Computed values

According to AM05, SrAg4CTe (R3m) has a ΔE_f of 0.26 eV/atom. According to SevenNet-l3i5 (machine-learned potential), Sr2SnRuO6 (P4/mmm) has an elastic modulus C44 of 61.17 GPa, a ν_VRH of 0.300, a longitudinal acoustic velocity (polycrystalline average) of 6.349 km s⁻¹, a shear sound speed (polycrystalline) of 3.394 km s⁻¹ and a Debye characteristic temperature from elastic data of 476.1 K. According to HSE06@PBE, InAlPAs (R3m) has a computed direct band gap of 1.506 eV. According to r²SCAN+rVV10, B2Al4N3Sb3 (P3m1) has a density of 4.652 g/cm3, an average nearest-neighbor distance of 2.046 Å, an a of 3.008 Å, a c-axis length of 24.45 Å and a mean first-shell distance ⟨R⟩ for the B site of 1.706 Å. According to PET-OMat-S (machine-learned potential), SnGeTe2 (P4/mmm) (+3% biaxial strain in the (001) plane) has a V/N of 31.8 Å³/atom. At the GGA-PBE level, PbCdTe2 (R-3m) ((0001) in-plane biaxial strain of +1%, no out-of-plane cell relaxation) shows an E_strain of 1.635 meV atom⁻¹ and an average in-plane stress (σ_xx + σ_yy)/2 (tensile > 0) of 0.920 GPa. According to GGA-PBE, a two-dimensional crystal of BiSbS3 has an IP of 5.95 eV. According to GGA-PBEsol, ZrC (Fm-3m) (in the unit cell of NbC) has a mean density of states in a window of roughly ±0.2 eV centred on E_F of 0.135 states/eV per atom, a Voigt–Reuss–Hill shear modulus of 229.1 GPa, a polycrystalline Young's modulus (Hill) of 579.0 GPa, an elastic modulus C11 of 867.3 GPa, an elastic modulus C12 of 179.1 GPa and an elastic modulus C44 of 173.4 GPa. In the lab, unstrained ZrC (B1, Fm-3m) shows a shear modulus of 178 GPa (300 K) and a Young's modulus of 400 GPa. According to revTPSS, CdVO3 (Cmmm) (remark: doubtful: it includes the strain energy of another functional's geometry) has a relative energy E_rel (reference: Cmcm structure) of 307.3 meV atom⁻¹. At the r²SCAN level, MnFe2Pt4Ni5 (Pmmm) shows a mean density of states in a window of roughly ±0.4 eV centred on E_F of 0.561 states/eV per atom, an electron spin polarization in an energy window around E_F of -38.11 % and a largest single-site spin moment (m_max) of 3.807 μ_B. At the GGA-PBEsol level, 10H-ZnS (P63mc) (-1% uniaxial strain along [1-100]) shows a mean transverse strain ε_trans of 0.309 %. At the SCAN level, CuTaS3 (Pnma) shows a computed direct band gap of 0.627 eV. In the lab, it shows a band gap of 1.24 eV (photoluminescence). At the GGA-PBEsol level, NbZrV2Si4 (Pmm2) shows a ΔE_f of -0.41 eV/atom. At the GGA-PBE level, In2GaAlN4 (Cm) (+2.25% axial strain in the [100] direction) shows an a of 12.64 Å, a b-axis lattice constant of 3.347 Å, a c-axis length of 5.871 Å, a density of 5.825 g/cm3, an average nearest-neighbor distance of 1.996 Å and a minimum first-shell distance around N of 1.935 Å. According to PET-OMAD-S (machine-learned potential), Ge4TeSe3 (R3m) has a ΔE_f of -0.19 eV/atom. According to PBE+D3, zinc blende InAs (F-43m) (remark: without LO-TO splitting) has a highest-frequency Γ mode without LO–TO splitting of 205 1/cm. Experiment gives it a highest zone-centre phonon of 216.3 cm⁻¹ (Raman line scan). At the GGA-PBEsol level, cubic BaCl2 (+1.5% strain along the [001] axis, no transverse cell relaxation) shows a lowest q = 0 optical phonon frequency ν_opt (minus sign if imaginary) of 125.8 1/cm and a mean clamped-ion dielectric constant of 3.005. According to PET-OMAD-S (machine-learned potential), Sn3Ge7C2 (Cm) has a Debye characteristic temperature from elastic data of 293.6 K. According to r²SCAN, Ag4Cu3Al (Pmm2) (biaxial ε_∥ = +3%, (100) plane) has a longest center-to-vertex distance in the Ag coordination polyhedron of 2.921 Å and a lattice strain perpendicular to the (100) planes of -2.807 %. At the r²SCAN+rVV10 level, EuTe (Fm-3m) shows an average electron speed at the Fermi level of 1.514 10⁵ m/s, a Voigt–Reuss–Hill shear modulus of 24.81 GPa, a polycrystalline Young's modulus (Hill) of 61.38 GPa, an elastic modulus C11 of 105.2 GPa, an elastic modulus C12 of 5.79 GPa and an elastic modulus C44 of 14.95 GPa. Measurements on it find a C11 of 93.6 GPa (single crystal, 77.6 K, ultrasonic velocities), a C12 of 6.7 GPa (77.6 K) and a C44 of 16.3 GPa (77.6 K). According to WC, hexagonal NiSe (P63/mmc) (at 5 GPa) has a mean density of states in a window of roughly ±0.2 eV centred on E_F of 0.620 states/eV per atom and an average electron speed at the Fermi level of 4.235 10⁵ m/s. According to GGA-PBE, CaF2-type CoSi2 (-1% axial strain in the [111] direction) (remark: without LO-TO splitting) has a highest-frequency Γ mode without LO–TO splitting of 340 1/cm. At the PBE+D3(BJ) level, InGaAs2 (P-4m2) (in the unit cell of InGaP2) shows an electron effective mass of 0.04 mₑ. According to GGA-PBE, Ta2Nb4C3 (C2/m) (C2/m atomic arrangement with 39% mixed pairs) (remark: doubtful: it includes the strain energy of another functional's geometry) has an energy measured from that of the C2/m ordering with an unlike-pair fraction of 50% of 0.819 meV atom⁻¹.